How well do first-principles methods describe LiLa2RuO6 (P21/c)?

Volume: calculated: MACE-MPA-0 (machine-learned potential) 12.6 Å³/atom; GGA-PBEsol 12.04 Å³/atom; HSE 12.27 Å³/atom; PET-OMat-S+D3(BJ) (machine-learned potential) 12.21 Å³/atom; r2SCAN+rVV10 12.08 Å³/atom; r2SCAN+U 12.3 Å³/atom; GGA-PBE 12.64 Å³/atom; PET-OMat-S (machine-learned potential) 12.61 Å³/atom; r²SCAN 12.27 Å³/atom; SevenNet-l3i5 (machine-learned potential) 12.73 Å³/atom | measured: 12.20 Å³/atom (diffraction)
Curie-Weiss temperature: calculated: r²SCAN -102 K | measured: -170 K (double perovskite); -184 K